Simulation summary

* MgCd2Se3 (P-3m1), (10-10) slab, film 3.4 angstroms in thickness: DFT (PBEsol) electron affinity 4.56 eV
* WCo2Al (P4/mmm), (110) slab, film 9.6 angstroms in thickness: DFT (r2SCAN) surface energy 3.04 J/m2
* Ca6GaAl, (100)-cut slab, approximately 13 Å in thickness, {110}-oriented in the parent tetragonal frame, indium in place of the outermost aluminum: DFT (PBEsol) theoretical band gap 0.00 eV
* Ag2CuAl2 (Imm2), (010) slab, film 5.6 angstroms in thickness: hybrid DFT (HSE06) (remark: doubtful: it includes the strain energy of another functional's geometry) surface energy 1.15 J/m2
* RbK2Ag3Sb2 (R-3m), Cd at the Ag position (Cd_{Ag}), 1-in-12 replacement: hybrid DFT (HSE06) theoretical widest gap near the Fermi level 1.577 eV, theoretical gap between filled and empty levels 0.000 eV
* WMo2CrN4 (P-6m2): optB88-vdW density of states within about 0.4 eV of the Fermi level 0.554 states/eV per atom
* V2NAs (P63/mmc), Nb substituting for V, 1 in 16: PET-OMAD-S (machine-learned potential) substitution energy 0.29 eV
* Hf5Rh4Zn (P4/mmm), Nb substituting for Hf (site 1 of 3), 1 in 20: r²SCAN+D3(BJ)+SOC density of states within about 0.4 eV of the Fermi level 0.711 states/eV per atom
* UO2Br (Cmcm): MACE-MPA-0+D3(BJ) (machine-learned potential) volume 20.7 Å³/atom [experimental value: volume = 20.63 Å³/atom (diffraction)]
* MgLa2Al (P4/mmm), (110) slab, film 5.3 angstroms in thickness: DFT (PBEsol) density of states within about 0.2 eV of the Fermi level 0.994 states/eV per atom
* Sc4As2SeS (P2/m), Br substituting for S, 1 in 4: DFT (r2SCAN) lattice constant a 6.650 Å, lattice constant b 3.849 Å, lattice constant c 6.668 Å, mean distance from the doped site to its 6 nearest neighbours 2.909 Å, change in volume per atom 1.567 %
* Y8Te (P-62m), Lu at the Y position (Lu_{Y}) (12-fold site), 1-in-24 replacement: DFT (PBEsol) density of states within about 0.4 eV of the Fermi level 1.262 states/eV per atom
* Zr4Zn3Al (P4/mmm), (110) slab, film 8.6 angstroms in thickness: r²SCAN+SOC density of states within about 0.2 eV of the Fermi level 0.887 states/eV per atom
* Bi4Sb2S2Te7 (P1), 2D slab, 1 monolayer: HSE06+D3(BJ) (remark: doubtful) electron affinity 4.60 eV
* Bi2OSF2 (Pmc2_1): SevenNet-0+D3(BJ) (machine-learned potential) bulk modulus 40 GPa
* CaMnF6 (C2/m), (010) slab, film 14.3 angstroms in thickness: TM largest spin moment on one atom 2.669 μB